- monoclinic Ca<sub>5</sub>ZnO<sub>6</sub> in C2/m, monoclinic, substitutional sodium on the calcium site (Na<sub>Ca</sub>) (site 3 of 3), substitution level 1/20: MACE-MPA-0 (machine-learned potential) substitution energy E<sub>sub</sub> 3.18 eV
- tetragonal ordered Mg<sub>0.25</sub>Zn<sub>0.75</sub>Cu in P4/mmm, tetragonal, substitutional indium on the zinc site (In<sub>Zn</sub>) (site 3 of 3), substitution level 1/12: PBEsol substitution energy E<sub>sub</sub> 0.48 eV
- rhombohedral Fe<sub>6</sub>Co in R-3m, rhombohedral: HISS theoretical band gap 0.00 eV
- tetragonal BaCuAsS<sub>4</sub> in I-4, tetragonal: r2SCAN+D3(BJ)-ATM ε<sub>∞</sub> (isotropic average) 6.307, directionally averaged long-wavelength refractive index 2.511
- rhombohedral Ti<sub>3</sub>Pd<sub>4</sub> in R-3, rhombohedral, neutral titanium antisite on the palladium site (Ti<sub>Pd</sub>) (14-fold site), 28-site supercell, μ_Pd at the Pd-rich limit: WC (remark: doubtful: it includes the strain energy of another functional's geometry) E<sub>form</sub> 2.26 eV
- HfZrCN in P3m1, W substituting for Hf (next to 6 C), 1 in 8: r2SCAN lattice constant a 3.199 angstrom, unit-cell edge length c 10.95 angstrom, mean dopant-site bond length (CN = 6) 2.237 angstrom, per-atom volume change ΔV/V<sub>0</sub> -1.575 %
- tetragonal Co<sub>2</sub>CuSi<sub>2</sub> in P4/mbm, tetragonal, substitutional gold on the cobalt site (Au<sub>Co</sub>), substitution level 1/12: r2SCAN density of electronic states g(E) within roughly 0.4 eV on either side of the Fermi level 0.319 states/eV per atom
- rhombohedral Ca<sub>3</sub>Ir<sub>2</sub>Ga in R-3c, rhombohedral, neutral iridium interstitial (Ir<sub>i</sub>), supercell size: 24 atoms, reference: pure elements: TM (remark: doubtful: it includes the strain energy of another functional's geometry) E<sub>form</sub> -0.14 eV
- orthorhombic ordered Hg<sub>0.5</sub>Zn<sub>0.5</sub>S (010) surface in Pna2<sub>1</sub>, orthorhombic, d<sub>slab</sub> = 4.0 Å: PBEsol ionization potential (IP) 5.98 eV
- trigonal Ru<sub>9</sub>Ir<sub>5</sub> in P3m1, trigonal, substitutional cobalt on the ruthenium site (Co<sub>Ru</sub>) (site 4 of 9), 11.1% Co doping: PBEsol (remark: doubtful) total magnetization of the cell 1.429 μB
- U2CuAuSn2 in P-6m2, Ga substituting for Sn (next to 2 Au, 3 Cu and 6 U), 8.33% Ga: r2SCAN density of electronic states g(E) within roughly 0.4 eV on either side of the Fermi level 0.886 states/eV per atom, spin polarization ratio near the Fermi energy 45.80 %, total magnetization of the cell 37.21 μB, largest on-site spin moment 2.454 μB
- orthorhombic SnTeS<sub>4</sub> in Pmn2<sub>1</sub>, orthorhombic, atomically thin sheet, 1-layer: HISS ionization potential (IP) 6.55 eV
- monoclinic ordered Ga<sub>0.75</sub>Al<sub>0.25</sub>P<sub>0.375</sub>As<sub>0.625</sub> in Pm, monoclinic, neutral aluminum antisite on the phosphorus site (Al<sub>P</sub>) (site 1 of 3), 32-atom supercell: WC largest on-site spin moment 0.007 μB
- hexagonal RuB (11-20) surface in P-6m2, hexagonal, d<sub>slab</sub> = 5.7 Å: optPBE-vdW work function 4.56 eV
- ZrGe2O6 in C2/c, Sn substituting for Zr, 1 in 4: r2SCAN+D3(BJ) substitution energy E<sub>sub</sub> 5.78 eV
- monoclinic Ba<sub>2</sub>Cd<sub>2</sub>Sb<sub>3</sub> in C2/m, monoclinic, substitutional zinc on the cadmium site (Zn<sub>Cd</sub>) (site 1 of 2), substitution level 1/8: HSE06 theoretical largest energy gap near the Fermi level 0.459 eV, theoretical energy gap between occupied and unoccupied states 0.459 eV
- Au3Ag2In3 in P63/mcm, Zn substituting for Ag, 1 in 8: HSE06 density of electronic states g(E) within roughly 0.4 eV on either side of the Fermi level 0.245 states/eV per atom
- trigonal Ti<sub>6</sub>AlAs<sub>2</sub> in P31m, trigonal, neutral aluminum antisite on the arsenic site (Al<sub>As</sub>), 27-atom supercell: optB88-vdW density of electronic states g(E) within roughly 0.4 eV on either side of the Fermi level 0.836 states/eV per atom
- YZr2Zn in P4mm, (110) surface, 9.3 Å film: HSE06 theoretical band gap 0.00 eV
- orthorhombic GaO (110) surface in Imm2, orthorhombic, d<sub>slab</sub> = 11.5 Å: r2SCAN+rVV10 work function 5.24 eV
- hexagonal ordered V<sub>2</sub>In<sub>0.5</sub>Ga<sub>0.5</sub>C (11-20) surface in P-6m2, hexagonal, d<sub>slab</sub> = 7.4 Å: HSEsol theoretical band gap 0.00 eV
- orthorhombic VPd<sub>4</sub>Cu<sub>3</sub> in Pmma, orthorhombic, neutral palladium antisite on the vanadium site (Pd<sub>V</sub>), 32-atom supercell: r2SCAN average nearest-neighbor outward relaxation at the defect site 0.031 angstrom, maximum host-atom displacement 0.092 angstrom
- orthorhombic MoO<sub>3</sub> in Pnna, orthorhombic, substitutional nitrogen on the oxygen site (N<sub>O</sub>) (next to 1 Mo), substitution level 1/24: LDA (remark: doubtful) theoretical largest energy gap near the Fermi level 0.905 eV [lab value: undoped MoO3 (Pnma): band gap 2.8 eV (powder, diffuse reflectance)]
- orthorhombic Rh<sub>5</sub>Sn<sub>3</sub> in Cmmm, orthorhombic, substitutional platinum on the rhodium site (Pt<sub>Rh</sub>) (next to 6 Rh and 6 Sn), substitution level 1/20: r2SCAN density of electronic states g(E) within roughly 0.4 eV on either side of the Fermi level 0.468 states/eV per atom